With HSE06, we obtain for Li6CdCl8 (space group Fm-3m) a calculated E_gap of 5.67 eV.

Calculations on AgAuCu2In8 (space group P422) with GGA-PBE yield a calculated E_gap of 0.00 eV.

With HSE06, we obtain for the Al5P2As2Sb (010) surface (space group Imm2) (8.1 Å film) a calculated E_gap of 1.34 eV.

With HSE06, we obtain for magnesium carbodiimide (MgCN2) (space group C2/m) a calculated E_gap of 5.00 eV.

With PBE0@PBE, we obtain for a (110) surface slab of gallium mononitride (GaN) (about 11 Å thick, with In for the outermost Ga) a calculated E_gap of 1.92 eV.

Calculations on the B1 rubidium bromide (110) surface (14.9 Å film) with PBE0@PBE yield a calculated E_gap of 5.62 eV. When bulk RbBr (rocksalt, Fm-3m) is measured, the band gap is 7.4 eV.

With LDA, we obtain for BaCa2F6 (space group C2/m) a calculated E_gap of 6.73 eV.

Calculations on the (110) surface of LiPN2 (space group I-42d) (4.8 Å film) with PBE+D3(BJ) yield a calculated E_gap of 2.79 eV.

With r²SCAN, we obtain for the InGaAsSb (11-20) surface (space group R3m) (8.8 Å film) a calculated E_gap of 1.05 eV.

Calculations on the polar orthorhombic zirconium(IV) oxide (100) surface (10.6 Å film) with GGA-PBE yield a calculated E_gap of 3.78 eV. As measured, bulk ZrO2 (phase not stated) has a band gap of 5.8 eV (indirect).

Calculations on the CuPt-ordered GaAs0.5Sb0.5 (11-20) surface (8.5 Å film) with RPBE yield a calculated E_gap of 0.82 eV. In the lab, bulk GaAs0.5Sb0.5 (alloy, F-43m) shows a band gap of 0.81 eV.

Calculations on an atomically thin sheet of Zr3TaTe8 (space group P2/m) (1 layer) with PBE+D3(BJ) yield a calculated E_gap of 0.00 eV.

Calculations on Nb3MoCo8 (space group P-4m2) with GGA-PBE yield a calculated E_gap of 0.00 eV.

With GGA-PBEsol, we obtain for a (110) surface slab of HfZrZn (about 9 Å thick) a calculated E_gap of 0.00 eV.

Calculations on an atomically thin sheet of ordered W0.5Mo0.5S2 (space group Pmmn) (3 layers) with HSEsol yield a calculated E_gap of 1.61 eV. In the lab, W0.5Mo0.5S2 (alloy, P63/mmc) shows an optical gap of 1.87 eV (1 layer, reflectance contrast at room temperature).

Calculations on ordered Si0.5Sn0.25Ge0.25 (space group Cm) with r2SCANh yield a calculated E_gap of 0.98 eV.

Calculations on Ga2SeS (space group P-3m1) with HSE06@PBE yield a calculated E_gap of 1.99 eV.

With HSE06, we obtain for sphalerite zinc telluride a calculated E_gap of 2.28 eV. In the lab, it shows a band gap of 2.26 eV.

Calculations on W2S3Se (space group Pm) with r2SCAN+rVV10 yield a calculated E_gap of 0.94 eV.

Calculations on ordered InSe0.25S0.75 (space group R3m) with r2SCAN+rVV10 yield a calculated E_gap of 1.05 eV.

With PBE0, we obtain for PbMgSe2 (space group R-3m) a calculated E_gap of 1.99 eV.

With GGA-PBEsol, we obtain for the Cu2Sb-type manganese aluminum germanide (100) surface (space group P4/nmm) (5.8 Å film) a calculated E_gap of 0.00 eV. Measurements on bulk MnAlGe (P4/nmm) find a band gap of 0 eV (metallic, no gap).

Calculations on InAl2P3 (space group P3m1) with HSE06@PBE yield a calculated E_gap of 1.96 eV.

Calculations on TeSe (space group P2) with PBE+D3(BJ) yield a calculated E_gap of 0.00 eV. Experimentally, Se0.5Te0.5 (alloy, P3121) has an optical gap of 0.75 eV (approximate, nominal composition, optical absorption).

Calculations on SrHfCO (space group R3m) with HSE06@PBE yield a calculated E_gap of 1.87 eV.

Calculations on the wurtzite magnesium telluride (10-10) surface (7.9 Å film) with HSE06@PBE yield a calculated E_gap of 3.31 eV. As measured, bulk MgTe (β, wurtzite, P63mc) has a band gap of 3.49 eV (direct).

Calculations on the (010) surface of Co2Ag2Al3 (space group Cm) (5.7 Å film) with PW91 yield a calculated E_gap of 0.00 eV.

With GGA-PBE, we obtain for the RbScO2 (11-20) surface (space group P63/mmc) (6.6 Å film) a calculated E_gap of 2.30 eV.

With GGA-PBEsol, we obtain for the HfZr5Au2Ag (100) surface (space group Fmm2) (9.2 Å film) a calculated E_gap of 0.00 eV.

Calculations on the MoPt2-type VNi2 (001) surface (11.3 Å film) with r²SCAN yield a calculated E_gap of 0.00 eV.

With HSE06@PBE, we obtain for an atomically thin sheet of gallium monotelluride (GaTe) (space group R3m) (3 layers) a calculated E_gap of 1.03 eV. When GaTe (C2/m) is measured, the band gap is 1.67 eV (nanostructure, 4 layers, room-temperature photoluminescence peak).

Calculations on Li4Zn2SiGeO8 (space group Pm) with r2SCAN+D3(BJ) yield a calculated E_gap of 4.17 eV.